Computed values

* TlScSe2 [No. 166], hole transport: HSE06 + spin-orbit coupling Seebeck coefficient S at T = 300 K and doping concentration 1e+18 cm⁻³ 331 μV K⁻¹, Seebeck coefficient S at T = 300 K and doping concentration 1e+19 cm⁻³ 150 μV K⁻¹, Seebeck coefficient S at T = 300 K and doping concentration 1e+20 cm⁻³ 42 μV K⁻¹
* BaLu2O4 [No. 62], at 300 K: r2SCAN meta-GGA median group velocity vg of the heat carriers in the direction of maximum thermal conductivity 2.0 km/s, median heat-carrier lifetime in the most thermally conductive direction 8.4 ps
* NaPO3 [P-1]: HSE06 hybrid DFT high-frequency dielectric constant ε∞ 2.25, RI 1.50, n_max − n_min 0.030, sub-bandgap reflectance 0.040, electronic part of the polarisability (αel) 4.43 Å³ per formula unit [lab value: NaPO3 (amorphous): refractive index 1.482 (at 589 nm, Graham's salt glass)]
* Zn3MoN4 [Pmn21]: r2SCAN meta-GGA αh 1.27, hole-polaron binding energy Eb 90 meV, effective mass of the hole polaron 2.0 m₀, average ħω_LO 70 meV
* orthorhombic MgSiN2: r2SCAN meta-GGA average static dielectric constant 8.3, mean energy ⟨ħω⟩ of the polar phonon modes 105 meV, mean phonon frequency 66 meV [lab value: static permittivity 9.5 (powder)]
* HfCoP [Pnma]: r2SCAN meta-GGA 1D u_rms(Hf) at 298 K 0.054 Å, 1D u_rms(Co) at 298 K 0.062 Å, 1D u_rms(P) at 298 K 0.059 Å
* BaBiMgF7 [No. 14], at 300 K: r2SCAN meta-GGA phonon frequency at which cumulative κ_lat reaches 50% of the total 28 1/cm, phonon frequency at which cumulative κ_lat reaches 90% of the total 288 1/cm
* Mg2GaSbN4 [No. 31], at 300 K: r2SCAN meta-GGA phonon frequency at which cumulative κ_lat reaches 50% of the total 75 1/cm, phonon frequency at which cumulative κ_lat reaches 90% of the total 192 1/cm
* Ba3Gd4O9 [No. 155]: r²SCAN and HSE06 band center of the strongest IR absorption 403 1/cm, integrated IR intensity (strongest peak) 3334 km/mol, total infrared absorption intensity 13330 km/mol, highest LO frequency of the IR-active modes 644 1/cm
* Sr2NI [R-3m], at 300 K: r²SCAN+rVV10 size of cubic forces relative to harmonic forces in per cent for classical thermal motion 17, four-phonon percentage of the total scattering rate of heat-carrying phonons 8, wave-like tunneling share of κL in percent 4
* BiAl2S4 [No. 126], at 600 K: r2SCAN meta-GGA heat-carrier mean free path (median) 28 nm, median vg of heat-carrying phonons 2.1 km/s, median relaxation time of heat-carrying phonons 17 ps
* Li2CdSiO4 [No. 62]: r2SCAN meta-GGA mean force-constant self-term for Li 82 N/m, mean force-constant self-term for Cd 158 N/m, mean force-constant self-term for Si 715 N/m, mean force-constant self-term for O 276 N/m
* Ni2FeAsO6 [No. 146]: r²SCAN+U mean force-constant self-term for Ni 227 N/m, mean force-constant self-term for Fe 227 N/m, mean force-constant self-term for As 494 N/m, mean force-constant self-term for O 235 N/m
* Cs2LiNbS4 [No. 2], n-type carriers: HSE06 + spin-orbit coupling peak τ-scaled power factor σS²/τ at 300 K 7.0 ×10¹⁰ W/(m K² s), peak τ-scaled power factor σS²/τ at 600 K 12 ×10¹⁰ W/(m K² s), peak τ-scaled power factor σS²/τ at 900 K 13 ×10¹⁰ W/(m K² s)
* In4Sn3O12 [No. 1], hole transport: HSE06 + spin-orbit coupling (remark: The holes are so heavy that they may hop rather than move in bands, which the calculation assumes) peak τ-scaled power factor σS²/τ at 300 K 11 ×10¹⁰ W/(m K² s), peak τ-scaled power factor σS²/τ at 600 K 12 ×10¹⁰ W/(m K² s), peak τ-scaled power factor σS²/τ at 900 K 11 ×10¹⁰ W/(m K² s)
* BiNi2InO6 [No. 146]: r²SCAN+U 1D u_rms(Bi) at 298 K 0.057 Å, 1D u_rms(Ni) at 298 K 0.066 Å, 1D u_rms(In) at 298 K 0.065 Å, 1D u_rms(O) at 298 K 0.074 Å
* La2MgGeO6 [No. 148], at 300 K: r2SCAN meta-GGA phonon frequency at which cumulative κ_lat reaches 50% of the total 84 1/cm, phonon frequency at which cumulative κ_lat reaches 90% of the total 431 1/cm
* CaGeO3 wollastonite [P-1], at 300 K: r2SCAN meta-GGA intragranular κ_lat along the a axis (grain size 100 nm) 2.1 W/(m·K), grain-interior phonon thermal conductivity parallel to b at 100 nm grain size 2.1 W/(m·K), single-grain lattice thermal conductivity κl (c axis, 100 nm grain) 1.8 W/(m·K)
* BaTa2O6 [No. 162], at 300 K: r2SCAN meta-GGA size of cubic forces relative to harmonic forces in per cent for classical thermal motion 14, four-phonon percentage of the total scattering rate of heat-carrying phonons 16, wave-like tunneling share of κL in percent 8
* BiScS3 [No. 161]: r2SCAN meta-GGA high-frequency dielectric constant ε∞ 9.25, ionic contribution to the dielectric constant 30.3, RI 3.04, n_max − n_min 0.099, sub-bandgap reflectance 0.255, electronic part of the polarisability (αel) 21.0 Å³ per formula unit
* CaSn4Te5 [No. 71], n-type carriers: HSE06 + spin-orbit coupling Seebeck coefficient S at T = 300 K and doping concentration 1e+18 cm⁻³ -328 μV K⁻¹, Seebeck coefficient S at T = 300 K and doping concentration 1e+19 cm⁻³ -181 μV K⁻¹, Seebeck coefficient S at T = 300 K and doping concentration 1e+20 cm⁻³ -82 μV K⁻¹, Seebeck coefficient S at T = 300 K and doping concentration 1e+21 cm⁻³ -43 μV K⁻¹
* MnAl2Te4 [I-42m]: r²SCAN+rVV10 mean coefficient of linear thermal expansion at 1000 K 8.1 10⁻⁶/K, mean coefficient of linear thermal expansion at 1300 K 8.1 10⁻⁶/K
* BaCo2(PO4)2 [P21/c]: r²SCAN+U V/N 14 Å^3/atom [lab value: volume 14.37 Å³/atom (298 K, diffraction)]
* Ba2Cu2RhF12 [No. 2]: r2SCAN meta-GGA total magnetic moment per atom 0.0 μB per atom